Calculated properties

Q: What does SCAN give for TiWGe [P-62m]?
A: The average DOS within approximately ±0.2 eV of the Fermi level is 0.781 states/eV per atom.

Q: What does SevenNet-0 (machine-learned potential) give for Pb2Ti2P3F3 [Pmmm]?
A: The lowest zone-centre optic mode frequency (negative when imaginary) is 36.82 1/cm.

Q: What does PET-OMAD-S (machine-learned potential) give for WMo2 [C2/m]?
A: The V/N is 15.5 Å³/atom.

Q: What does DFT (PBE) give for ordered Sn0.25Si1.75GeC [P3m1] (remark: doubtful: it includes the strain energy of another functional's geometry)?
A: The E_form is 0.29 eV per atom.

Task: estimate the vdW-DF-C09 result for GaB3N3Sb [Pmm2].
Answer: V/N 17.7 Å³/atom

Q: What does DFT (PBEsol) give for In3P2As [Cm]?
A: The E_form is -0.19 eV per atom.

Q: What does DFT (PBE) give for Ag2CdSiSe4 [Ama2]?
A: The E − E(I-4 ordering) is 8.071 meV per atom.

In experiments on SrTiO3 (Pm-3m), the volume is 11.91 Å³/atom (diffraction).
Q: What does DFT (PBE) give for strontium titanate [Amm2]?
A: The V/N is 12.3 Å³/atom.

Task: estimate the WC result for PtNiAl3 [P3m1].
Answer: calculated bandgap energy 0.00 eV

Task: estimate the PW91 result for a nanosheet of HfBiCl (biaxial in-plane strain ε = +1%).
Answer: average DOS within approximately ±0.2 eV of the Fermi level 0.597 states/eV per atom, strain energy Es 1.521 meV per atom and mean normal membrane stress (tension positive) 0.984 N/m

Q: What does SevenNet-l3i5 (machine-learned potential) give for KScHf2O6 [Amm2]?
A: The V/N is 14.0 Å³/atom.

In the lab, NiSi (Pnma) shows a volume of 12.09 Å³/atom (diffraction).
Q: What does PW91 give for nickel monosilicide [Pmmn]?
A: The V/N is 11.7 Å³/atom.

Task: estimate the DFT (PBE) result for PbMnSe2 [I41/amd] (remark: doubtful: the gap is so narrow that the bands may be inverted).
Answer: conduction-band effective mass 0.19 m_0

Q: What does SevenNet-0 (machine-learned potential) give for Sc4CdPb [P-6m2] (remark: without LO-TO splitting)?
A: The highest phonon wavenumber at q = 0 (without LO–TO splitting) is 194 1/cm.

In the lab, unstrained GaS (β, P63/mmc) shows a highest zone-centre phonon of 360.6 cm⁻¹ (single crystal, 298 K, A1g, highest Raman-active mode, Raman scattering).
Q: What does PBE+D3 give for 2H-gallium(II) sulfide ((0001) in-plane biaxial strain of -0.75%) (remark: without LO-TO splitting)?
A: The highest phonon wavenumber at q = 0 (without LO–TO splitting) is 370 1/cm.

Task: estimate the DFT (PBE) result for Fe4PtNi3 [Cmmm] (uniaxial [010] strain of -1%).
Answer: V/N 12.0 Å³/atom

Task: estimate the SevenNet-l3i5 (machine-learned potential) result for B2 TaMo (remark: without LO-TO splitting).
Answer: highest phonon wavenumber at q = 0 (without LO–TO splitting) 158 1/cm

As measured, MgSnN2 (alloy, Fm-3m) has a band gap of 2.3 eV.
Task: estimate the HSE06+D3(BJ) result for MgSnN2 [P3m1].
Answer: calculated bandgap energy 0.73 eV

In the lab, Ti2ZrO6 (srilankite, Pbcn) shows a density of 4.77 g/cm³.
Task: estimate the DFT (r2SCAN) result for Ti2ZrO6 [Immm].
Answer: ρ 5.305 g/cm3, avg. NN distance rNN 2.078 angstrom, a-axis lattice constant 3.504 angstrom, unit cell dimension b 4.905 angstrom, lattice constant c 10.30 angstrom and average of the 8 shortest interatomic distances from the Ti site 2.102 angstrom

Task: estimate the DFT-LDA result for HfSi3C2Ge2 [P3m1].
Answer: average DOS within approximately ±0.2 eV of the Fermi level 0.332 states/eV per atom

Q: What does SCAN give for Sr2TiPbO6 [P4/mmm]?
A: The calculated bandgap energy is 0.56 eV.

Q: What does MACE-MPA-0 (machine-learned potential) give for In2AlNAs2 [P3m1]?
A: The E_form is -0.09 eV per atom.

Q: What does DFT (PBE) give for RhPt2Ni [P3m1]?
A: The magnetic moment is 0.52 μB/atom.

Task: estimate the DFT (PBE) result for Mg2ZnO3 [P-6m2] ((0001) in-plane biaxial strain of -0.5%).
Answer: conduction-band effective mass 0.29 m_0